Simulation summary

Q: What does r2SCAN+D4 give for tetragonal copper indium selenide (space group I-42m)?
A: The total (electronic + ionic) dielectric constant is 10.6.
In the lab, CuInSe2 (I-42d) shows a static permittivity of 13.6.

Task: estimate the DFT-PBEsol result for trigonal RbGaAsH (space group P3m1) (remark: doubtful).
Answer: total (electronic + ionic) dielectric constant 12.0

Task: estimate the DFT-PBEsol result for 9R-barium metasilicate ((11-20)-plane biaxial strain: +1.2%).
Answer: total (electronic + ionic) dielectric constant 24.6
Experimentally, unstrained BaSiO3 (P212121) has a static permittivity of 11.1 (polycrystal, 92.4% dense, Hakki-Coleman resonator).

Q: What does DFT-PBEsol give for trigonal CaMg2As2O8 (space group P-3)?
A: The total (electronic + ionic) dielectric constant is 9.9.

Task: estimate the DFT-PBEsol result for cubic VIrGe (space group F-43m) (remark: doubtful).
Answer: total (electronic + ionic) dielectric constant 44.7

Task: estimate the DFT-PBEsol result for LaLu3O6 (space group Pmn21).
Answer: total (electronic + ionic) dielectric constant 26.1

Task: estimate the r2SCAN+D3(BJ) result for rhombohedral LaOH (space group R-3m).
Answer: total (electronic + ionic) dielectric constant 15.2

Task: estimate the DFT-PBEsol result for hexagonal LuSeH (space group P-6m2).
Answer: total (electronic + ionic) dielectric constant 14.6

Q: What does r2SCAN+D3(BJ) give for orthorhombic potassium cyanide (space group Pmmn) (+2.25% shear deformation between [001] and [100])?
A: The total (electronic + ionic) dielectric constant is 4.2.
Experiment gives unstrained KCN (Fm-3m) a static permittivity of 6.15 (298 K, at 2 MHz).

Q: What does r2SCAN+D3(BJ) give for trigonal LaCuS2 (space group P3m1) (at 1 GPa)?
A: The total (electronic + ionic) dielectric constant is 14.3.

Q: What does DFT-PBEsol give for tetragonal zinc aluminum selenide (space group P-42m) (uniaxial ε_[110] = +1.5%, ε_⊥ = 0)?
A: The total (electronic + ionic) dielectric constant is 9.5.

Q: What does DFT-PBEsol give for Li3Tl2Br5 (space group C2/m) (+1% biaxial strain in the (001) plane, other dimensions held)?
A: The total (electronic + ionic) dielectric constant is 16.1.

Task: estimate the DFT-r2SCAN result for cubic Fr2LuAgBr6 (space group Fm-3m) (under uniaxial strain of -1.5% in the [110] direction).
Answer: total (electronic + ionic) dielectric constant 8.9

Task: estimate the DFT-PBEsol result for monoclinic MgBe2ZnSe3S (space group Cm).
Answer: total (electronic + ionic) dielectric constant 8.6

Task: estimate the DFT-PBEsol result for rhombohedral Ba2PtSe (space group R-3m).
Answer: total (electronic + ionic) dielectric constant 17.2

Q: What does DFT-PBEsol give for LiRhS2 (space group P-3m1) (remark: doubtful)?
A: The total (electronic + ionic) dielectric constant is 18.8.